## Cu2MgSnSe4 in I-4
r2SCAN+rVV10 results
formation energy: -0.60 eV per atom

## La3AsS3 in P213, (100) surface
RPBE results
adsorption energy of N by RPBE: 0.46 eV

## ZrNiAl-type LaPtSn
DFT-r2SCAN results
volume: 23.9 Å³ per atom
expt.: LaPtSn (Pnma): volume 23.63 Å³/atom (diffraction)

## CdAlSbS in R3m, (11-20) surface
r2SCAN+rVV10 results
semilocal electron affinity: 4.46 eV
semilocal ionisation energy: 5.09 eV